With DFT-LDA, we obtain for cubic AlLaO3 (+1% uniaxial strain along [110]) a strain energy of 1.094 meV/atom, a uniaxial stress (tension positive) of 3.681 GPa and a directionally averaged hole effective mass (harmonic mean) of 0.883 m_0. Calculations on cubic BaMgFeH6 (F-43m, cubic) with DFT-LDA yield a calculated E_g of 1.33 eV. With GFN1-xTB (tight binding), we obtain for monoclinic In5NAs4 (Cm, monoclinic) (remark: without LO-TO splitting) a maximum zone-center phonon frequency (no LO-TO splitting) of 420 cm⁻¹. With DFT (PBE), we obtain for tetragonal LaIn2Sn (P4/mmm, tetragonal) (+0.5% biaxial strain in the (110) plane) a strain energy of 0.378 meV/atom and an average in-plane stress (tensile positive) of 0.443 GPa. Measurements on SrTiO3 (Pm-3m) find a smallest direct gap of 3.85 eV (spectroscopic ellipsometry at room temperature). Calculations on rhombohedral strontium titanium oxide (R3m, rhombohedral) with DFT (PBE) yield a calculated smallest direct gap of 2.332 eV. With DFT (PBEsol), we obtain for Ga4PAs2Sb (Pmm2) a lowest optical phonon frequency at Γ (imaginary shown as negative) of 53.22 cm⁻¹. Calculations on rhombohedral ordered SnS0.6Te0.4 (R-3m, rhombohedral) with DFT (PBE) (remark: doubtful: it includes the strain energy of another functional's geometry) yield an E_f of -0.33 eV per atom. Calculations on TaNb3Se8 (P2/m) (+0.75% uniaxial strain along [100]) with DFT (PBEsol) yield a V/N of 21.3 Å3/atom.